First-principles data

Within HSE06, the rocksalt SnSe(001) surface (d$_{slab}$ = 6.0 Å) is found to have an ionization energy of 4.4 eV. As measured, SnSe (orthorhombic (GeS-type, Pnma)) has an ionisation energy of 4.92 eV ((100) face, XPS secondary cut-off). A freestanding sheet of CoSBr was studied in r²SCAN, where its ionization energy equals 6.1 eV. The point defect In$_{\mathrm{Ga}}^{×}$ in a sheet of ordered In$_{0.5}$Ga$_{0.5}$Se (supercell of 48 atoms) was studied in PBEsol (remark: doubtful), where its ionization energy equals 5.3 eV. Within LDA, a freestanding sheet of Sb$_2$Se$_2$Te is found to have an ionization energy of 5.7 eV. Within HSE06+D3(BJ), a freestanding sheet of Bi$_2$OS$_2$ is found to have an ionization energy of 5.9 eV. Within HSE06@PBE, a freestanding sheet of Pt$_2$S$_2$TeSe (remark: doubtful) is found to have an ionization energy of 6.6 eV. the Cd$_2$PCl(11$\bar{2}$0) surface (P3m1, trigonal) (d$_{slab}$ = 8.6 Å) was studied in SCAN, where its ionization energy equals 5.5 eV. Within r²SCAN+D3(BJ), a freestanding sheet of 4H-CdI$_2$ (3-layer-thick film) is found to have an ionization energy of 6.6 eV. Within PBEsol, the 3C-GaP(110) surface (d$_{slab}$ = 9.6 Å) is found to have an ionization energy of 5.3 eV. When the (110) surface of GaP (F-43m) is measured, the ionisation energy is 5.95 eV ((110) face). Within LDA, the Sr$_2$H$_3$I(11$\bar{2}$0) surface (P$\bar{3}$m1, trigonal) (d$_{slab}$ = 8.5 Å) is found to have an ionization energy of 4.0 eV. The (010) surface of Ge2Sb2Te5 (Cm) (12.0 Å film) was studied in WC, where its ionization energy equals 4.6 eV. Within PBEsol, the ZnTe(10$\bar{1}$0) surface (P6$_4$22, hexagonal) (d$_{slab}$ = 6.2 Å) is found to have an ionization energy of 4.7 eV. As measured, ZnTe (F-43m) has an ionisation energy of 5.79 eV. Within PBE, the (100) surface of rutile MgF2 (P42/mnm) (9.4 Å film) is found to have an ionization energy of 9.5 eV. the Ca$_2$NCl(11$\bar{2}$0) surface (R$\bar{3}$m, rhombohedral) (d$_{slab}$ = 5.4 Å) was studied in PBE, where its ionization energy equals 2.0 eV. Within PBE, a sheet of CrCl3 is found to have an ionization energy of 6.5 eV. The (10-10) surface of cinnabar HgTe (P3121) (14.9 Å film) was studied in HSE06@PBE, where its ionization energy equals 5.6 eV. As measured, HgTe (F-43m) has an ionisation energy of 5.5 eV (photoelectric threshold). the HfSnS$_4$(110) surface (Imma, orthorhombic) (d$_{slab}$ = 7.7 Å) was studied in PBE, where its ionization energy equals 6.2 eV. A freestanding sheet of YBiO$_2$Cl$_2$ was studied in PBEsol, where its ionization energy equals 6.9 eV. Within PBE, the Li$_3$PS$_4$(100) surface (I$\bar{4}$2m, tetragonal) (d$_{slab}$ = 14.0 Å) is found to have an ionization energy of 5.8 eV. the ordered In$_{0.5}$Ga$_{0.5}$Sb(100) surface (Pmn2$_1$, orthorhombic) (d$_{slab}$ = 8.9 Å) was studied in HSE06, where its ionization energy equals 5.0 eV. the Al$_3$P$_2$As(010) surface (Imm2, orthorhombic) (d$_{slab}$ = 17.6 Å) was studied in HSE06@PBE, where its ionization energy equals 5.9 eV. Within LDA, a freestanding sheet of 3R-MoS$_2$ (4-layer-thick film) (remark: doubtful) is found to have an ionization energy of 5.3 eV. In the lab, MoS2 (2H monolayer, P63/mmc) shows an ionisation energy of 6.02 eV (monolayer, UPS). A freestanding sheet of CdI2-type SnSe$_2$ (3-layer-thick film) was studied in r²SCAN+D3(BJ), where its ionization energy equals 6.2 eV. Within PBEsol, the (110) surface of SnSiO4 (C2221) (5.1 Å film) is found to have an ionization energy of 8.3 eV.